{"compound": "Ca2GeS4(1 1 0) surface", "space_group": "#62", "system": "S termination above S, from the bulk band edges", "method": "r2SCAN+rVV10", "ionization potential [eV]": 6.93}
{"compound": "CoCl2·H2O(0 1 0) surface", "space_group": "#33", "system": "H termination above O, from the bulk band edges", "method": "r2SCAN+U+rVV10", "ionization potential [eV]": 7.75}
{"compound": "erbium hydroxide(10-10) surface", "space_group": "#176", "system": "O termination above 2 H, from the bulk band edges", "method": "r2SCAN", "remark": "4f levels left out", "ionization potential [eV]": 5.80}
{"compound": "MnWF6(01-12) surface", "space_group": "#148", "system": "F termination above 2 F, from the bulk band edges", "method": "r2SCAN+U", "ionization potential [eV]": 7.07}
{"compound": "Ni2Te3O8(1 1 0) surface", "space_group": "#15", "system": "O termination above Ni, from the bulk band edges", "method": "HSE06", "ionization potential [eV]": 6.87}
{"compound": "CaBiVO5", "space_group": "Pbca", "system": "(010) surface, ending in Bi over O, from the bulk band edges", "method": "HSE06", "ionization potential [eV]": 6.39}
{"compound": "CaY2O4(1 1 1) surface", "space_group": "#227", "system": "half a plane of Y termination above Ca, from the bulk band edges", "method": "r2SCAN", "ionization potential [eV]": 3.46}
{"compound": "Gd4GeO8(1 0 0) surface", "space_group": "#62", "system": "2 O termination above Gd and Ge, from the bulk band edges", "method": "r2SCAN", "ionization potential [eV]": 5.71}
{"compound": "BaFe4O7(10-11) surface", "space_group": "#176", "system": "O termination above O and Fe, from the bulk band edges", "method": "r2SCAN+U", "ionization potential [eV]": 5.41}
{"compound": "CaN(3 1 -1) surface", "space_group": "#12", "system": "Ca termination above CaN2, from the bulk band edges", "method": "HSE06", "ionization potential [eV]": 3.04}
{"compound": "orthorhombic lanthanum gallate(1 0 0) surface", "space_group": "#62", "system": "O termination above LaGaO, from the bulk band edges", "method": "HSE06", "ionization potential [eV]": 7.32}
{"compound": "bismuth octaborate(1 0 0) surface", "space_group": "#2", "system": "BiB2O7 termination above BO, from the bulk band edges", "method": "HSE06", "ionization potential [eV]": 7.70}
{"compound": "SnGeO4(0 1 0) surface", "space_group": "#65", "system": "O termination above SnGeO2, from the bulk band edges", "method": "HSE06", "ionization potential [eV]": 9.00}
{"compound": "La2NbO5(3 2 1) surface", "space_group": "#87", "system": "O termination above O and LaNbO, from the bulk band edges", "method": "r2SCAN", "ionization potential [eV]": 5.72}
{"compound": "Ir3Si7(2 1 1) surface", "space_group": "#229", "system": "half a plane of Si termination above 2 Si, from the bulk band edges", "method": "r2SCAN", "ionization potential [eV]": 4.74}
{"compound": "CaNb2O3(PO4)2(0 1 0) surface", "space_group": "#15", "system": "2 O termination above 2 O, from the bulk band edges", "method": "HSE06", "ionization potential [eV]": 9.40}
{"compound": "BeCN2(1 1 0) surface", "space_group": "#122", "system": "N termination above BeC, from the bulk band edges", "method": "HSE06", "ionization potential [eV]": 7.63}
{"compound": "In4As3P(1 0 0) surface", "space_group": "#215", "system": "half a plane of As termination above 2 In, from the bulk band edges", "method": "HSE06", "ionization potential [eV]": 5.32}
{"compound": "Sr2InTaO6(1 1 -1) surface", "space_group": "#12", "system": "Sr2O2 termination above O, from the bulk band edges", "method": "r2SCAN", "ionization potential [eV]": 4.57}
{"compound": "BaCuSeF", "space_group": "P4/nmm", "system": "(100) surface, ending in BaCuSeF over BaCuSeF, from the bulk band edges", "method": "HSE06", "ionization potential [eV]": 3.76, "lab value": "BaCuSeF (P4/nmm): ionisation energy = 5.17 eV (film, XPS/UPS)"}
{"compound": "vanadium monosulfide(0 1 0) surface", "space_group": "#63", "system": "S termination above 2 V, from the bulk band edges", "method": "r2SCAN", "ionization potential [eV]": 5.13}
{"compound": "SrVO3", "space_group": "P21/m", "system": "(010) surface, ending in SrVO3 over SrVO3, from the bulk band edges", "method": "HSE06", "ionization potential [eV]": 4.63}
{"compound": "Mg3ZnO4(1 0 0) surface", "space_group": "#221", "system": "Mg2O2 termination above MgZnO2, from the bulk band edges", "method": "r2SCAN", "ionization potential [eV]": 4.39}
{"compound": "Ba3Ta2VO9(01-12) surface", "space_group": "#164", "system": "half a plane of O termination above BaTaO, from the bulk band edges", "method": "HSE06", "ionization potential [eV]": 3.34}